Simulation summary

Crystal  Symmetry  Case  Theory  Result  experiment
SnSi2O6  C2, monoclinic  -  LDA  crystallographic density D_x 3.720 g/cm3; mean NN distance 1.654 Å; length of lattice vector a 9.034 Å; b-axis length 4.770 Å; lattice constant c 5.611 Å; β angle of the conventional unit cell 90.62 °  -
HfZr3Si4  Pmm2, orthorhombic  lattice fixed to that of HfTi3Si4  PBEsol  D(E) averaged from about 0.2 eV below to about 0.2 eV above E_F 0.383 states/eV per atom  -
gray As  R-3m  -  PBE  mean atomic volume 22.6 Å³ per atom  volume 21.30 Å³/atom (4 K, diffraction)
W4FeNiB4  C2/m, monoclinic  (100) plane strained biaxially by +3%  PBEsol  mean atomic volume 10.6 Å³ per atom  -